DFT results

trigonal Fr₂KBr₃ (space group P3̄m1) by r²SCAN → mean electronic relative permittivity 2.533, long-wavelength refractive index (mean over directions) 1.591, birefringence (extraordinary less ordinary index) 0.012
triclinic Zn₃CdIn₂P₂N₈ (space group P1) by r2SCAN+D4 → mean electronic relative permittivity 5.568, long-wavelength refractive index (mean over directions) 2.360
SiO2 (space group I-42d), +1% uniaxial strain along [110] by DFT-LDA → mean electronic relative permittivity 2.225, long-wavelength refractive index (mean over directions) 1.492 [experiment: unstrained SiO2 (amorphous): electronic permittivity 2.25; unstrained SiO2 (quartz, P3121): refractive index 1.55 (visible range)]
orthorhombic Pb₃SnS₄ (space group Amm2) by GGA-PBEsol (remark: doubtful) → mean electronic relative permittivity 17.09, long-wavelength refractive index (mean over directions) 4.134
orthorhombic NaTlSeTe (space group I2₁2₁2₁) by GGA-PBEsol (remark: doubtful) → mean electronic relative permittivity 7.787, long-wavelength refractive index (mean over directions) 2.791
Rb4OBrI (space group I4mm), on the lattice of K4OBrI by r2SCAN+D3(BJ)-ATM (remark: doubtful) → mean electronic relative permittivity 2.885, long-wavelength refractive index (mean over directions) 1.699
ilmenite MgTiO₃ by r2SCAN+D3(BJ)-ATM → mean electronic relative permittivity 4.385, long-wavelength refractive index (mean over directions) 2.094, birefringence (extraordinary less ordinary index) -0.272 [experiment: refractive index 2.19 (geikielite (hexagonal), mean index)]
tetragonal SrGa₂Se₄ (space group I422) by GGA-PBEsol → mean electronic relative permittivity 6.945, long-wavelength refractive index (mean over directions) 2.635, birefringence (extraordinary less ordinary index) 0.380
hexagonal YAlO₃ (space group P6₃cm) by r2SCAN+D3(BJ)-ATM → mean electronic relative permittivity 3.537, long-wavelength refractive index (mean over directions) 1.881, birefringence (extraordinary less ordinary index) -0.043 [experiment: YAlO3 (Pnma): refractive index 1.95 (single crystal, at 370 nm, Ce-activated), size of the birefringence 0.017 (single crystal, at 589 nm); YAlO3 (orthorhombic distorted perovskite (Pbnm), Pnma): electronic permittivity 3.625 (single crystal, along b, 300 K, spectroscopic ellipsometry)]
rhombohedral CaHgBr₂ (space group R3̄m) by DFT-LDA → mean electronic relative permittivity 3.617, long-wavelength refractive index (mean over directions) 1.902, birefringence (extraordinary less ordinary index) -0.056
orthorhombic BeZnTe₂ (space group Pmn2₁), -1.2% uniaxial strain along [001] by r2SCAN+D3(BJ)-ATM → mean electronic relative permittivity 7.369, long-wavelength refractive index (mean over directions) 2.715
monoclinic ZnPb₅Se₆ (space group C2/m), on the lattice of CdPb5Se6 by r²SCAN (remark: doubtful) → mean electronic relative permittivity 14.71, long-wavelength refractive index (mean over directions) 3.835
tetragonal K₂MgSiS₄ (space group I4̄2m) by r2SCAN+D3(BJ)-ATM → mean electronic relative permittivity 3.854, long-wavelength refractive index (mean over directions) 1.963, birefringence (extraordinary less ordinary index) 0.095
MgCdZnTe2Se (space group C2) by AK13 → mean electronic relative permittivity 5.506, long-wavelength refractive index (mean over directions) 2.347
orthorhombic Ba₂PtO₄ (space group Pbam) by GGA-PBEsol (remark: doubtful) → mean electronic relative permittivity 6.359, long-wavelength refractive index (mean over directions) 2.522
monoclinic BaSr₃Au₂O₄I₂ (space group Cm) by GGA-PBEsol → mean electronic relative permittivity 4.293, long-wavelength refractive index (mean over directions) 2.072
monoclinic ZnSeF (space group C2) by GGA-PBEsol → mean electronic relative permittivity 4.654, long-wavelength refractive index (mean over directions) 2.157
trigonal Mg₂HgZn₃S₆ (space group P3m1) by GGA-PBEsol (remark: doubtful) → mean electronic relative permittivity 5.972, long-wavelength refractive index (mean over directions) 2.444
orthorhombic Ca₂SiSe₄ (space group Ama2) by GGA-PBEsol → mean electronic relative permittivity 6.420, long-wavelength refractive index (mean over directions) 2.534
monoclinic K₂ZrCl₂I₄ (space group C2/m) by r²SCAN → mean electronic relative permittivity 3.639, long-wavelength refractive index (mean over directions) 1.908
trigonal Mg₂Cd₄S₃Se₃ (space group P3m1), +1% biaxial strain in the (0001) plane by GGA-PBEsol (remark: doubtful) → mean electronic relative permittivity 5.992, long-wavelength refractive index (mean over directions) 2.448
monoclinic SnGe₂Te₆ (space group C2/c) by r²SCAN (remark: doubtful) → mean electronic relative permittivity 10.48, long-wavelength refractive index (mean over directions) 3.238
orthorhombic Al₂Ga₃N₃O₃ (space group Pmm2) by r2SCAN+D3(BJ) → mean electronic relative permittivity 3.875, long-wavelength refractive index (mean over directions) 1.969
tetragonal Mg₂In₂Br₅Cl (space group I4/mmm) by r²SCAN → mean electronic relative permittivity 4.152, long-wavelength refractive index (mean over directions) 2.038, birefringence (extraordinary less ordinary index) 0.015
tetragonal Cs₄KCuO₂Te (space group P4/mmm) by GGA-PBEsol (remark: doubtful) → mean electronic relative permittivity 3.786, long-wavelength refractive index (mean over directions) 1.946
rhombohedral Ga₂S₃ (space group R3̄) by GGA-PBEsol (remark: doubtful) → mean electronic relative permittivity 10.52, long-wavelength refractive index (mean over directions) 3.244 [experiment: Ga2S3 (γ, F-43m): electronic permittivity 5.8 (298 K, infrared reflectivity)]
RbSnAlF6 (space group P1) by SG4 → mean electronic relative permittivity 2.443, long-wavelength refractive index (mean over directions) 1.563
orthorhombic BeZn₃S₂Se₂ (space group Amm2) by EV93 → mean electronic relative permittivity 5.704, long-wavelength refractive index (mean over directions) 2.388
monoclinic NaTlSe₂S (space group Cm) by SG4 (remark: doubtful) → mean electronic relative permittivity 11.45, long-wavelength refractive index (mean over directions) 3.384
Cu2CdTiS4 (space group I-42m), -1.5% uniaxial strain along [100] by r²SCAN (remark: doubtful) → mean electronic relative permittivity 9.611, long-wavelength refractive index (mean over directions) 3.100
cubic KRbNaInF₆ (space group F4̄3m) by GGA-PBEsol → mean electronic relative permittivity 2.128, long-wavelength refractive index (mean over directions) 1.459, birefringence (extraordinary less ordinary index) 0.000
triclinic CsYIn₂BrCl₅ (space group P1) by GGA-PBEsol → mean electronic relative permittivity 3.530, long-wavelength refractive index (mean over directions) 1.879